Calculated properties

When GaTe0.5Se0.5 (alloy, monoclinic, C2/m) is measured, the band gap is 1.8 eV (nanostructure, photoluminescence). At the PBE+D3(BJ) level, a sheet of Ga2TeSe (space group R3m) (3 layers) shows a theoretical E_gap of 0.57 eV.
At the DFT (LDA) level, the NiCoB₂ (100) surface (space group Pmn2₁) (t_film = 5.9 Å) shows a theoretical E_gap of 0.00 eV.